formula & space group & system & measured & functional & remark & result \\
\hline
cubic GdIn₃ & Pm-3m & - & - & LDA+U & - & calculated band gap 0.0 eV \\
vanadium ditelluride & - & ultrathin sheet & - & PBEsol & without LO-TO splitting & highest-frequency Γ mode without LO–TO splitting 303 cm-1 \\
monoclinic Co₂PdFe & P2₁/m & -2.25% biaxial strain in the (001) plane & - & MACE-MPA-0 (machine-learned potential) & - & strain energy Es 2.994 meV/atom; average of the two in-plane principal stresses (tension taken as positive) -2.108 GPa \\
monoclinic scandium tantalate & C2/c & - & - & PBEsol & - & ΔHf -3.2 eV/atom \\
AlTaO4 & I41/amd & - & - & GLLB-SC & - & calculated direct gap Eg,dir 6.511 eV \\
triclinic CoZnO₂ & P1 & - & - & r2SCAN+rVV10 & doubtful: it includes the strain energy of another functional's geometry & ΔHf -1.4 eV/atom \\
tetragonal MnPd₂Sb & P4/mmm & P4/mmm order with 67% unlike pairs & MnPd2Sb (Fm-3m): saturation moment per atom 1.1 μB (powder) & PBE & - & net magnetization 1.0 μ_B/atom \\
cubic KCd₄La & F-43m & - & - & PBEsol & - & atomic volume 26 Å³/atom \\
cubic KAgSiF₆ & F-43m & - & - & PBE+D3(BJ) & - & atomic volume 16 Å³/atom \\
rhombohedral GaBAsSb & R3m & on the lattice of GaBPSb & - & r2SCAN+rVV10 & - & average DOS within approximately ±0.2 eV of the Fermi level 0.376 states/eV per atom \\
hexagonal tantalum phosphide & P-6m2 & - & - & PBEsol & - & atomic volume 15 Å³/atom \\
trigonal ZnZrCSe & P3m1 & - & - & PBE & - & conduction-band effective mass 0.99 m_0 \\
monoclinic Cu₄ClI₃ & Cm & at 1 GPa & - & GFN1-xTB (tight binding) & - & atomic volume 27 Å³/atom \\
SiS2-type beryllium chloride & - & +4.5% uniaxial strain along [001], other dimensions held & - & r2SCAN+D3(BJ) & - & harmonic average of the effective mass of holes over crystal directions 2.624 m_0; strain energy Es 9.529 meV/atom; uniaxial normal stress (compression negative) 3.396 GPa \\
tetragonal BaTiO3 & P4mm & -1% uniaxial strain along [100] & BaTiO3 (P4mm): electron mass 6.5 m_e (n-type) & PBE & doubtful & conduction-band effective mass 0.66 m_0 \\
trigonal MnZnO₂ & P3m1 & +1.6% uniaxial strain along [1-100], other dimensions held & - & PBEsol & not the ground state & average DOS within approximately ±0.2 eV of the Fermi level 0.104 states/eV per atom; spin polarisation near the Fermi level 77.72 %; max. atomic spin moment ms 4.361 μ_B; strain energy Es 1.594 meV/atom; uniaxial normal stress (compression negative) 2.738 GPa \\
Sb₂SeTe₂ & - & ultrathin sheet, +0.75% biaxial strain in its plane & - & r2SCAN & doubtful & calculated direct gap Eg,dir 1.043 eV \\
tetragonal cupric oxide & P4₂/mmc & - & - & optB86b-vdW & - & average DOS within approximately ±0.2 eV of the Fermi level 0.564 states/eV per atom; average vF 2.918 10⁵ m/s \\
cubic Ge₅SiN₈ & F-43m & -3% biaxial strain in the (001) plane & - & GLLB-SC & doubtful & harmonic average of the effective mass of holes over crystal directions 0.739 m_0 \\
monoclinic TaNbC₂ & Cm & - & - & r2SCAN & - & average DOS within approximately ±0.4 eV of the Fermi level 0.311 states/eV per atom \\
monoclinic NbVGa₆ & C2/m & - & - & revPBE & - & average DOS within approximately ±0.2 eV of the Fermi level 0.198 states/eV per atom \\
monoclinic TiWAl₆ & C2/m & - & - & EAM (force field) & doubtful: it relaxed to a cell whose proportions differ from the given one's by over 8% & bulk modulus B 81 GPa \\
orthorhombic HfWTi₂O₈ & Imm2 & -1.6% uniaxial strain along [010] & - & PBEsol & - & atomic volume 11 Å³/atom \\
hexagonal Ga₂TeSe & P-6m2 & +2% uniaxial strain along [11-20], other dimensions held & GaTe0.5Se0.5 (alloy, monoclinic, C2/m): band gap 1.8 eV (nanostructure, photoluminescence) & PBE+D3(BJ) & doubtful: the gap is so narrow that the bands may be crossed or inverted & calculated direct gap Eg,dir 0.032 eV \\
orthorhombic Ga₄Sb₃Bi & Pmm2 & - & - & PBEsol & - & mass per unit volume 6.044 g/cm3; average nearest-neighbour interatomic distance 2.658 Å; lattice constant a 4.360 Å; lattice constant b 8.722 Å; unit-cell parameter c 6.164 Å; average distance from the Ga site to its 4 nearest neighbors 2.670 Å \\
L12 AgPt₃ & Pm-3m & - & a = 3.9 Å (AuCu3 I type (L1_2)) & r2SCAN & - & lattice constant a 3.972 Å; mass per unit volume 18.36 g/cm3; average nearest-neighbour interatomic distance 2.809 Å; min. Ag–1NN distance 2.809 Å; d_max from Ag to its first coordination shell 2.809 Å \\
Cd2Hg3SeTe4 & Imm2 & - & - & PET-MAD-S 1.6 (machine-learned potential) & - & ΔHf -0.4 eV/atom \\
rhombohedral titanium & R-3m & - & - & CHGNet 0.3.0 (machine-learned potential) & - & energy relative to the P6/mmm phase -31.81 meV/atom \\
Ge2Bi3SbTe8 & - & sheet, +1.5% biaxial strain in its plane & - & PBEsol & - & average nearest-neighbour interatomic distance 2.997 Å; height difference Δz between the highest and lowest atoms 10.76 Å; min. Bi–1NN distance 3.038 Å; d_max from Bi to its first coordination shell 3.251 Å \\
trigonal Mg₂CdZnSe₄ & P3m1 & - & - & PET-OMAD-S+D3(BJ) (machine-learned potential) & - & GH 14.34 GPa; Young's modulus E in the Hill approximation 39.58 GPa; C11 76.17 GPa; C12 50.04 GPa; C13 38.25 GPa; C33 91.12 GPa \\
hexagonal Ag₄CTe₆O & P-62m & - & - & PBE & - & mass per unit volume 6.814 g/cm3; average nearest-neighbour interatomic distance 2.415 Å; lattice constant a 6.570 Å; unit-cell parameter c 7.986 Å; average distance from the Ag site to its 6 nearest neighbors 2.979 Å \\
PdAu & R-3m & -1.5% biaxial strain in the (10-10) plane & - & PBEsol & - & (10-10) out-of-plane strain 1.875 % \\